First-principles data

hcp rhenium [P63/mmc], (10-10) plane strained biaxially by -1.5%; DFT (PBEsol); lattice constant c 4.376 Å; density 21.62 g/cm³; mean distance to the nearest neighbour 2.702 Å; shortest distance from Re to its first shell of neighbours 2.702 Å; longest distance from Re to its first shell of neighbours 2.767 Å; strain normal to the (10-10) plane 1.279 %; vs experiment: unstrained Re (hcp (A3), P63/mmc): a = 2.76, c = 4.45 Å (298 K); unstrained Re (hcp, P63/mmc): density 21 g/cm³ (293 K)
MgZnO2 [P-4m2], (100) plane strained biaxially by +1%; DFT (PBEsol); lattice constant c 4.525 Å; density 4.230 g/cm³; mean distance to the nearest neighbour 1.976 Å; shortest distance from Mg to its first shell of neighbours 1.971 Å; longest distance from Mg to its first shell of neighbours 1.977 Å; strain normal to the (100) plane -0.939 %
calcium carbide [I4/mmm], (100) plane strained biaxially by +0.8%; DFT (PBEsol); lattice constant c 6.386 Å; density 2.277 g/cm³; mean distance to the nearest neighbour 1.696 Å; shortest distance from Ca to its first shell of neighbours 2.561 Å; longest distance from Ca to its first shell of neighbours 2.778 Å; strain normal to the (100) plane -0.367 %; vs experiment: unstrained CaC2 (I, tetragonal, I4/mmm): a = 3.89, c = 6.38 Å; unstrained CaC2 (tetragonal, I4/mmm): density 2.22 g/cm³ (298 K)
gray antimony (Sb), (10-10) plane strained biaxially by -0.75%; DFT (PBEsol); lattice constant c 10.98 Å; density 6.841 g/cm³; mean distance to the nearest neighbour 2.919 Å; shortest distance from Sb to its first shell of neighbours 2.919 Å; longest distance from Sb to its first shell of neighbours 3.284 Å; strain normal to the (10-10) plane 0.638 %; vs experiment: unstrained Sb (arsenic structure, R-3m): a = 4.31, c = 11.279 Å (299 K, X-ray diffraction); unstrained Sb (α, R-3m): density 6.68 g/cm³
hafnium germanate [I41/a]; DFT (PBEsol) (remark: doubtful); lattice constant c 10.44 Å; vs experiment: c = 10.5 Å (scheelite, X-ray diffraction)
ScAlN2 [P-4m2], (100) plane strained biaxially by +1.5%; DFT (PBEsol); lattice constant c 4.718 Å; density 3.305 g/cm³; mean distance to the nearest neighbour 1.977 Å; shortest distance from Al to its first shell of neighbours 1.935 Å; longest distance from Al to its first shell of neighbours 1.958 Å; strain normal to the (100) plane -0.981 %
BeZn2S3 [P3m1], (10-10) plane strained biaxially by +1%; DFT (PBEsol); lattice constant c 9.119 Å; density 3.676 g/cm³; mean distance to the nearest neighbour 2.212 Å; shortest distance from Zn to its first shell of neighbours 2.292 Å; longest distance from Zn to its first shell of neighbours 2.327 Å; strain normal to the (10-10) plane -0.781 %
SnSi3 [P-4m2], ε_[100] = -2.4%, uniaxial; DFT (r2SCAN); lattice constant c 5.801 Å; density 3.655 g/cm³; mean distance to the nearest neighbour 2.421 Å; shortest distance from Si to its first shell of neighbours 2.372 Å; longest distance from Si to its first shell of neighbours 2.559 Å; mean transverse strain 0.492 %
SrAl4 [Fmmm]; DFT (PBEsol); lattice constant c 11.21 Å; density 2.977 g/cm³; mean distance to the nearest neighbour 2.780 Å; mean distance from Sr to its 16 nearest neighbours 3.472 Å; vs experiment: SrAl4 (I4/mmm): density 2.948 g/cm³ (X-ray density)
2H-SiC [P63mc], +4.5% biaxial strain in the (10-10) plane; DFT (PBEsol); lattice constant c 5.274 Å; density 2.988 g/cm³; mean distance to the nearest neighbour 1.898 Å; shortest distance from Si to its first shell of neighbours 1.898 Å; longest distance from Si to its first shell of neighbours 1.973 Å; strain normal to the (10-10) plane -1.297 %; vs experiment: unstrained SiC (2H (wurtzite), P63mc): a = 3.08, c = 5.05 Å; unstrained SiC (2H wurtzite, P63mc): density 3.2 g/cm³ (single crystal, X-ray density, X-ray diffraction)
tetragonal PbTiO3 [P4mm]; DFT (PBEsol) (remark: doubtful); lattice constant c 4.260 Å; shortest distance from O to its first shell of neighbours 1.763 Å; vs experiment: a = 3.904, c = 4.157 Å (295 K, experimental ambient value quoted from Joseph et al.)
Al2NP [R3m], -0.8% biaxial strain in the (0001) plane; PBE+D3(BJ); lattice constant c 17.43 Å; density 2.797 g/cm³; mean distance to the nearest neighbour 2.020 Å; shortest distance from P to its first shell of neighbours 2.239 Å; longest distance from P to its first shell of neighbours 2.332 Å; strain normal to the (0001) plane 0.369 %